First-principles data

* cesium hexachloroniobate(V) (CsNbCl<sub>6</sub>) (space group R-3m, rhombohedral): PBE0 calculated band gap E<sub>g</sub> 4.1 eV
* Cs<sub>3</sub>In<sub>3</sub>As<sub>2</sub> (space group R-3m, rhombohedral), at the lattice parameters of Cs<sub>3</sub>Li<sub>3</sub>As<sub>2</sub>: HSE calculated band gap E<sub>g</sub> 0.0 eV
* HfZr3Pb2As2 (space group P-6m2): HSE calculated band gap E<sub>g</sub> 0.0 eV
* Si2H2Cl4 (space group P21/c), +1% uniaxial strain along [001]: RS-DDH calculated band gap E<sub>g</sub> 7.5 eV
* Co<sub>4</sub>AsP<sub>3</sub>O<sub>4</sub> (space group Cm, monoclinic): evGW0@r²SCAN calculated band gap E<sub>g</sub> 1.5 eV
* Cr3W6Re2 (space group C2/m): OFR2 calculated band gap E<sub>g</sub> 0.0 eV
* Sn4ZnSeTe4 (space group R3m), on the lattice of Pb4ZnSeTe4: TASK (remark: doubtful: a control may not isolate what it is meant to, or may not be quite as described) calculated band gap E<sub>g</sub> 0.4 eV
* RuPtP (space group F-43m, cubic), biaxially strained by +1% in the (110) plane: HSE calculated band gap E<sub>g</sub> 0.0 eV
* zirconium silicate (ZrSiO<sub>4</sub>) (space group I4<sub>1</sub>/amd, tetragonal): B1WC calculated band gap E<sub>g</sub> 6.3 eV [expt.: band gap 7.1 eV (estimate from synchrotron-excited luminescence spectra)]
* Ca<sub>2</sub>MoSeO<sub>8</sub> (space group I-4, tetragonal): DD-RSH-CAM calculated band gap E<sub>g</sub> 7.2 eV
* CaSnSb<sub>2</sub>O<sub>8</sub> (space group Cmmm, orthorhombic): QSGW calculated band gap E<sub>g</sub> 3.8 eV
* Re<sub>3</sub>P (space group I-4, tetragonal): r²SCAN calculated band gap E<sub>g</sub> 0.0 eV
* La<sub>2</sub>Co<sub>2</sub>Si (space group R-3m, rhombohedral): r²SCAN calculated band gap E<sub>g</sub> 0.0 eV
* MnRuI<sub>6</sub> (space group C2/m, monoclinic): PBEsol+DMFT calculated band gap E<sub>g</sub> 0.3 eV
* WTiNb2O8 (space group Cm): HSE calculated band gap E<sub>g</sub> 0.0 eV
* Sn6GeSi5 (space group P3m1), +1.5% biaxial strain in the (11-20) plane: GGA-PBEsol calculated band gap E<sub>g</sub> 0.0 eV
* P (space group Im-3m): HSE12s calculated band gap E<sub>g</sub> 0.0 eV [expt.: P (black phosphorus): band gap 0.3 eV (layered)]
* Hf<sub>2</sub>CoAl<sub>3</sub> (space group P6<sub>3</sub>/mmc, hexagonal): LDA (VWN) calculated band gap E<sub>g</sub> 0.0 eV
* Ba<sub>3</sub>MnSb<sub>2</sub>O<sub>6</sub> (space group P-3m1, trigonal): HSE12s calculated band gap E<sub>g</sub> 0.0 eV
* Cr<sub>8</sub>N (space group P4<sub>2</sub>/mnm, tetragonal), at the lattice parameters of V<sub>8</sub>N: r²SCAN calculated band gap E<sub>g</sub> 0.0 eV
* ordered Hf<sub>0.5</sub>Ti<sub>0.5</sub>S<sub>1.5</sub>Se<sub>0.5</sub> (space group Pm, monoclinic), at the lattice parameters of HfZrS<sub>3</sub>Se: LDA calculated band gap E<sub>g</sub> 0.3 eV
* Ru<sub>5</sub>CoNi<sub>2</sub> (space group I4/mmm, tetragonal), at 8 GPa: GGA-PBEsol calculated band gap E<sub>g</sub> 0.0 eV
* In<sub>2</sub>AlP<sub>3</sub> (space group C2/m, monoclinic), biaxially strained by +2.25% in the (001) plane: HSE calculated band gap E<sub>g</sub> 0.0 eV
* Y6Co4AgAu (space group I4/mmm): r²SCAN calculated band gap E<sub>g</sub> 0.0 eV